Simulation summary

HSE gives ScAgO (P4/nmm) (on the lattice of LuAgO) a mean density of states in a window of roughly ±0.2 eV centred on EF of 0.213 states/eV per atom.
GGA-PBEsol predicts that Sr2LaNi (P4mm) has a Debye temperature derived from elastic moduli of 154.7 K.
In experiments on PdCoO2 (R-3m), the Debye temperature is 310 K (along c, from out-of-plane resistivity). PET-OMAD-S (machine-learned potential) gives delafossite PdCoO2 an elastic modulus C44 of 53.24 GPa, a Poisson's ratio (Voigt–Reuss–Hill average) of 0.329, a polycrystalline longitudinal sound velocity of 6.455 km s⁻¹, a polycrystalline transverse sound velocity of 3.256 km s⁻¹ and a Debye temperature derived from elastic moduli of 503.4 K.
PBEsol+D3(BJ) gives ordered Ga0.5Al0.5Se0.5S0.5 (P3m1) a lowest q = 0 optical phonon frequency ν_opt (minus sign if imaginary) of 71.51 cm^-1.
Experiment gives HfO2 (phase not stated) at ambient pressure a density of 10.108 g/cm³ (X-ray diffraction). r²SCAN gives polar orthorhombic hafnium(IV) oxide (Pca2_1) (external pressure of 2.5 GPa) a lattice constant a of 5.203 angstrom, a lattice constant b of 4.993 angstrom, a c-axis length of 5.018 angstrom, a crystal density of 10.72 g/cm³, a nearest-neighbor distance averaged over all atoms of 2.048 angstrom and a minimum first-shell distance around Hf of 2.020 angstrom.
GGA-PBEsol predicts that Cs2SrMnI5Br (I4mm) (remark: doubtful: the cell and its end members may not have kept one structure) has a formation energy referenced to the Fm-3m phases of Cs2SrMnBr6 and Cs2SrMnI6 of 2.121 meV/atom.
r²SCAN gives SrH2PbO2BrCl (Cm) a lowest q = 0 optical phonon frequency ν_opt (minus sign if imaginary) of 51.48 cm^-1, an average electronic part of the relative permittivity of 3.530 and a n_avg (long-wavelength limit, mean over directions) of 1.879.
HSE gives AgCoP (P4/nmm) a ΔEf of -0.07 eV atom⁻¹.
When KNbO3 (orthorhombic perovskite, Amm2) is measured, the highest zone-centre phonon is 602 cm⁻¹ (ceramic, 300 K, Raman scattering). r²SCAN gives KNbO3 (potassium metaniobate) (P4mm) (remark: without LO-TO splitting) a highest phonon wavenumber at q = 0 (without LO–TO splitting) of 618 cm^-1.
EAM (force field) gives PdPt5Cu2 (I4/mmm) a B0 of 256 GPa.
PET-OMat-S (machine-learned potential) predicts that MgBeSe2 (Cm) has an average volume per atom of 21.8 Å^3/atom.
r²SCAN gives Ta2NiAl3 (P63/mmc) (at 5 GPa) an average volume per atom of 14.2 Å^3/atom.